Computed values

KBiTi2O6 (P4mm) by HSE06 hybrid DFT -> calculated band gap 3.8 eV [measured: K0.5Bi0.5TiO3 (alloy, P4mm): optical gap 3.01 eV (ceramic, direct, UV-visible)]
K<sub>2</sub>RbNbO<sub>4</sub> (I-4) by DFT (PBEsol) -> calculated band gap 3.5 eV
Ga<sub>4</sub>Al<sub>3</sub>P<sub>4</sub>As<sub>3</sub> (R3m) by HSE06 hybrid DFT -> calculated band gap 1.9 eV
Al3NPAs (Imm2) by LDA (VWN) -> calculated band gap 0.4 eV
tetragonal YOF, sheared by +4.5% between the [110] and [001] axes by HSE06 hybrid DFT -> calculated band gap 6.6 eV [measured: unstrained YOF (R-3m): band gap 7.2 eV (powder)]
Hf<sub>2</sub>Pb (Cmcm), lattice parameters set to Ti<sub>2</sub>Pb values by optB88-vdW -> calculated band gap 0.0 eV
Zr<sub>2</sub>TaSiC<sub>4</sub> (P3m1), +3% isotropic strain within the (11-20) plane by v2-sregTM -> calculated band gap 0.0 eV
Ba<sub>2</sub>CN<sub>2</sub>Cl<sub>2</sub> (C2/m) by TPSSh -> calculated band gap 5.1 eV
alpha-V<sub>2</sub>O<sub>5</sub>, sheared by +2.25% between the [010] and [100] axes by revM11 -> calculated band gap 9.2 eV [measured: unstrained V2O5 (Pmmn): band gap 2.17 eV]
RbLi2BiBr3Cl3 (P1), +0.5% biaxial strain in the (100) plane by HSE06 hybrid DFT -> calculated band gap 4.5 eV
CsKGa<sub>2</sub>S<sub>4</sub> (I422) by r2SCAN meta-GGA -> calculated band gap 3.3 eV
Tl<sub>2</sub>Li<sub>3</sub>I<sub>5</sub> (C2/m) by r2SCAN meta-GGA -> calculated band gap 3.4 eV